Computed values

crystal & space group & system & functional & result & measured \\
\hline
(001) In₃Te surface & Pnma, #62 & 9.7 Å thin film & HSE & calculated electronic band gap 0.0 eV & - \\
Fe7Co2 & P-3m1 & - & HSE & calculated electronic band gap 0.0 eV & - \\
16H polytype of CdI₂ & P6₃mc, #186 & - & HSE06+D3 & volume per atom 37 A^3/atom & volume = 35.47 Å³/atom (diffraction) \\
RhCoAl₂ & Fm-3m, #225 & - & MS-B86bl & DOS within ~0.4 eV of EF 0.382 states/eV per atom & - \\